Computed values

r2SCAN+U predicts that iron phosphate (P4̄2c) has a max. atomic moment of 3.86 μB, a saturation magnetisation μ_0M_s of 0.00 T and an energy of the lowest non-ferromagnetic order relative to the ferromagnetic state of -21 meV per magnetic atom. As measured, FePO4 (Pnma) has an ordered moment of 4.15 μB (for Fe, at 2 K, by neutron diffraction, on a powder).
r2SCAN+rVV10 predicts that Bi₃GaTe₆ (Cm) has an average volume per atom of 34.3 Å3/atom.
r2SCAN gives Y₇B₃ (Cmcm) a max. atomic moment of 0.08 μB, a saturation magnetisation μ_0M_s of 0.00 T, an abs(P(EF)) of 0.00 % and an energy of the lowest non-ferromagnetic order relative to the ferromagnetic state of -48 meV per magnetic atom.
r2SCAN+rVV10 gives MgZrAs2Se6 (P-3m1) an enthalpy of formation of -0.79 eV atom⁻¹.
r2SCAN predicts that CaPbO3 (R3c) has a calculated Eg of 1.32 eV.
r2SCAN predicts that MoMn₅C₃ (Cm) has an enthalpy of formation of -0.03 eV atom⁻¹.
r2SCAN+rVV10 predicts that LuAg₃Br₆ (C2/m) has a theoretical density of 5.96 g/cm³, an energy relative to competing phases of 33 meV atom⁻¹ and a cohesion energy of 3.35 eV atom⁻¹.
r2SCAN predicts that Mg₂Ga₂O₃ (Pm) has an enthalpy of formation of -2.15 eV atom⁻¹.
r2SCAN+U gives lithium iron fluorosulfate (C2/m) a max. atomic moment of 3.49 μB, a saturation magnetisation μ_0M_s of 0.00 T and an energy of the lowest non-ferromagnetic order relative to the ferromagnetic state of -1 meV per magnetic atom.
r2SCAN predicts that RuWO₄ (Pnc2) has an enthalpy of formation of -1.77 eV atom⁻¹.
r2SCAN+U predicts that MoOF (Pmn2₁) has a net magnetic moment μ of 0.00 μB per atom.
r2SCAN+U gives ZrTiO₃ (Pbca) an enthalpy of formation of -3.28 eV atom⁻¹.